Simulation summary

## monoclinic AlAs2B6P5 in Cm
GFN1-xTB (tight binding) results
DOS near EF (about ±0.4 eV): 0.163 states/eV per atom

## tetragonal Cr4Mo (100) surface in I4/m, film 16.1 angstroms in thickness
MS0 results
remark: doubtful: it includes the strain energy of another functional's geometry
surface formation energy: 3.5 J m⁻²

## WMo3C4 in Pmn21, (100) surface, 7.2 Å film
r²SCAN+SOC results
remark: doubtful: the k-mesh, or the interpolation on it, may be too coarse
DOS near EF (about ±0.2 eV): 0.364 states/eV per atom

## tetragonal AuI4K5 (110) surface in I4/mmm, film 13.9 angstroms in thickness
DFT (LDA) results
calculated band gap: 3.2 eV

## tetragonal Cl5Cs2Tl in I4mm, neutral Cl vacancy (1-fold site), 32 atoms per supercell, pure elements as reference
DFT (LDA) results
remark: doubtful: it includes the strain energy of another functional's geometry
E_f: 2.0 eV

## Mg5Pd4Ni in P4/mmm
DFT-PBEsol results
formation energy: -0.6 eV per atom

## triclinic Al3GaIn2Sb6 in P1
DFT-HSE06 results
calculated largest eigenvalue gap in the neighborhood of the Fermi level: 1.217 eV
calculated energy of the lowest unoccupied state relative to the highest occupied state: 1.217 eV

## rhombohedral Mg4Pd3 in R-3, neutral Pd-on-Mg antisite (next to 7 Mg and 7 Pd), 28-atom cell, Mg-rich growth conditions
DFT-PBEsol results
E_f: 1.8 eV

## monoclinic BeCl3Tl (110) surface in C2/m, film 6.8 angstroms in thickness
DFT-HSE06 results
electron affinity: 2.2 eV

## trigonal BaMoO6W in P312
DFT-PBEsol results
DOS near EF (about ±0.4 eV): 0.386 states/eV per atom
spin polarisation near the Fermi level: 78.53 %
maximum site-projected spin moment: 1.402 μB

## chalcopyrite AgAlSe2, Co substitutional on Al, doped with 25% cobalt
DFT-PBEsol results
maximum site-projected spin moment: 1.651 μB

## monoclinic BiSb3Te6 in Pm, two-dimensional structure, 2L
r²SCAN+D3(BJ) results
calculated minimum direct band gap: 0.675 eV
observed: bulk BiSb3Te6 (alloy, R-3m): band gap 0.17 eV (FTIR absorption edge)